| Formula | Space group | Method | Result | experimental value |
|---|---|---|---|---|
| chalcopyrite silver gallium diselenide | - | hybrid DFT (HSE06) | calculated minimum vertical gap between the valence and conduction bands 1.40 eV; calculated fundamental gap including spin–orbit effects 1.35 eV | band gap 1.83 eV, band gap 1.8 eV |
| Ca4 O5 Zn1 | I4/m, #87 | hybrid DFT (HSE06) | calculated minimum vertical gap between the valence and conduction bands 4.94 eV | - |
| Ba1 O12 Sc2 Se4 | P-1, #2 | r2SCANh | calculated minimum vertical gap between the valence and conduction bands 5.45 eV; ρ 4.07 g/cm³; energy above the convex hull of competing phases -21 meV atom⁻¹ | - |
| La3Ga5ZrO14 | P321 | hybrid DFT (HSE06) | calculated minimum vertical gap between the valence and conduction bands 5.64 eV; calculated fundamental gap including spin–orbit effects 5.57 eV | - |
| GeTe2 (germanium ditelluride) | I-42d, #122 | hybrid DFT (HSE06) | calculated minimum vertical gap between the valence and conduction bands 1.83 eV | - |
| Cd4 Mg1 Te5 | I-4m2, #119 | hybrid DFT (HSE06) | calculated minimum vertical gap between the valence and conduction bands 1.85 eV | - |
| Al1 Ga3 N4 | Pm, #6 | DFT (r2SCAN) | calculated minimum vertical gap between the valence and conduction bands 2.86 eV | Al1 Ga3 N4 (alloy, P63mc): band gap 3.95 eV (film, 106 nm, 300 K, spectroscopic ellipsometry) |
| hexagonal delafossite copper scandium oxide | - | hybrid DFT (HSE06) | calculated minimum vertical gap between the valence and conduction bands 3.74 eV | CuScO2 (3-layer polytype, R-3m): optical gap 3.88 eV (powder, UV-vis absorption spectra) |
| Ca3Zn3Te2O12 | Ia-3d | r2SCANh | calculated minimum vertical gap between the valence and conduction bands 4.06 eV; ρ 5.13 g/cm³; energy above the convex hull of competing phases -59 meV atom⁻¹ | - |
| As2 Cs2 Si1 | Ibam, #72 | hybrid DFT (HSE06) | calculated minimum vertical gap between the valence and conduction bands 2.11 eV; calculated fundamental gap including spin–orbit effects 1.78 eV | - |
| CsSn2(AsO4)3 | R-3 | hybrid DFT (HSE06) | calculated minimum vertical gap between the valence and conduction bands 4.47 eV; ρ 4.78 g/cm³; energy above the convex hull of competing phases -14 meV atom⁻¹ | - |
| Bi1 O3 Rb3 | P213, #198 | hybrid DFT (HSE06) | calculated minimum vertical gap between the valence and conduction bands 4.40 eV | - |
| Ga2 Ge1 N4 Zn1 | I-42m, #121 | hybrid DFT (HSE06) | calculated minimum vertical gap between the valence and conduction bands 2.99 eV | Ga2 Ge1 N4 Zn1 (alloy, P63mc): band gap 3.02 eV |
| H2 Sr2 Te1 | P-3m1, #164 | hybrid DFT (HSE06) | calculated minimum vertical gap between the valence and conduction bands 2.82 eV; calculated fundamental gap including spin–orbit effects 2.05 eV | - |
| AuSc3O6 | P-1 | hybrid DFT (HSE06) | calculated minimum vertical gap between the valence and conduction bands 3.71 eV; calculated fundamental gap including spin–orbit effects 3.61 eV; ρ 6.22 g/cm³; energy above the convex hull of competing phases 39 meV atom⁻¹ | - |
| O5 Ti2 V1 | C2/c, #15 | hybrid DFT (HSE06) | calculated minimum vertical gap between the valence and conduction bands 0.97 eV | - |
| wolframite-type scandium orthoniobate | P2/c, #13 | hybrid DFT (HSE06) | calculated minimum vertical gap between the valence and conduction bands 5.16 eV; calculated fundamental gap including spin–orbit effects 5.13 eV | band gap 4.8 eV (monoclinic wolframite-type, powder, UV-vis diffuse reflectance) |
| half-Heusler TiPtSn | F-43m, #216 | hybrid DFT (HSE06) | calculated minimum vertical gap between the valence and conduction bands 2.21 eV; calculated fundamental gap including spin–orbit effects 1.27 eV | - |
| wolframite-type manganese tungsten oxide | - | hybrid DFT (HSE06) | calculated minimum vertical gap between the valence and conduction bands 3.26 eV | - |
| Mg2CdZnSe4 | I-42m | r2SCANh | calculated minimum vertical gap between the valence and conduction bands 2.80 eV; ρ 4.35 g/cm³; energy above the convex hull of competing phases 10 meV atom⁻¹ | - |
| Cs2NaAsBr6 | Fm-3m | hybrid DFT (HSE06) | calculated minimum vertical gap between the valence and conduction bands 3.44 eV | - |
| Sb3AsTe6 | P21/m | hybrid DFT (HSE06) | calculated minimum vertical gap between the valence and conduction bands 0.47 eV | - |
| trirutile-type Li2MoF6 | P42/mnm | hybrid DFT (HSE06) | calculated minimum vertical gap between the valence and conduction bands 2.15 eV | - |
| Ag3 F6 Pb1 | R-3, #148 | hybrid DFT (HSE06) | calculated minimum vertical gap between the valence and conduction bands 0.67 eV | - |